According to rev-vdW-DF2, Mo$_4$SeTe$_7$ (#6) ((001) plane strained biaxially by -1.6%) has a volume of 24.2 Å³ per atom.
At the GFN1-xTB (tight binding) level, SnSi$_2$Ge$_3$ (#21) shows a volume of 24.4 Å³ per atom.
According to PET-OMAD-S (machine-learned potential), ZrP (Fm-3m) (at 7.5 GPa) has a volume of 17.1 Å³ per atom. In experiments on ZrP (Fm-3m) at ambient pressure, the volume is 18.30 Å³/atom (diffraction).
According to PET-OMat-S (machine-learned potential), CsRbTeI6 (F-43m) (+1.5% uniaxial strain along [001]) has a volume of 48.6 Å³ per atom.
According to GGA-PBEsol, ceria (CeO$_2$) has a volume of 13.2 Å³ per atom. As measured, it has a volume of 13.20 Å³/atom (diffraction).
At the GGA-PBE level, FeCo9 (P-6m2) (at 3 GPa) shows a volume of 10.7 Å³ per atom.
At the GGA-PBEsol level, Fe$_2$OS (#187) (at 10 GPa) shows a volume of 9.8 Å³ per atom.
At the SevenNet-0 (machine-learned potential) level, MgGe2O5 (Cmcm) shows a volume of 11.0 Å³ per atom.
According to LDA, wurtzite BP ((0001) plane strained biaxially by +0.5%) has a volume of 11.4 Å³ per atom. Measurements on unstrained BP (F-43m) find a volume of 11.77 Å³/atom (diffraction).
At the GGA-PBE level, TaNbW$_2$ (#10) shows a volume of 17.0 Å³ per atom.
At the GGA-PBEsol level, HfSi$_5$N$_8$ (#6) shows a volume of 11.4 Å³ per atom.
At the GGA-PBEsol level, osbornite (TiN) shows a volume of 9.3 Å³ per atom. Measurements on it find a volume of 9.51 Å³/atom (diffraction).
According to PET-OMat-S (machine-learned potential), TaTi$_2$RuSi$_4$ (#47) has a volume of 14.7 Å³ per atom.
According to PBE+D3(BJ), Sb4S3Te3 (C2/m) (-1.2% uniaxial strain along [001]) has a volume of 28.1 Å³ per atom.
According to GGA-PBEsol, CrSi (#198) has a volume of 11.8 Å³ per atom. In experiments on it, the volume is 12.33 Å³/atom (diffraction).
According to PET-OMat-S (machine-learned potential), β-SnTe has a volume of 32.8 Å³ per atom. Experimentally, it has a volume of 31.11 Å³/atom (diffraction).
At the MACE-MPA-0 (machine-learned potential) level, TaNb$_3$P$_4$ (#25) shows a volume of 15.5 Å³ per atom.
According to RPBE, Cd$_3$Mg$_3$S$_5$Se (#25) has a volume of 20.7 Å³ per atom.
At the PET-MAD-S 1.6 (machine-learned potential) level, MgZnO2 (C2/m) shows a volume of 9.5 Å³ per atom.
According to LDA, In$_2$SeS (#160) (uniaxial [0001] strain of -0.75%) has a volume of 26.0 Å³ per atom.
According to MACE-MPA-0 (machine-learned potential), AgAuSn (#139) has a volume of 21.2 Å³ per atom.
According to LDA, PtNiTe$_2$ (#160) ((0001) plane strained biaxially by +2.25%) has a volume of 20.9 Å³ per atom.
At the SevenNet-0 (machine-learned potential) level, NaCl-type CsCl shows a volume of 42.8 Å³ per atom. Experiment gives CsCl (Fm-3m) a volume of 43.24 Å³/atom (diffraction).
According to r²SCAN, Mg2LuTaO6 (P4/mmm) has a volume of 13.4 Å³ per atom.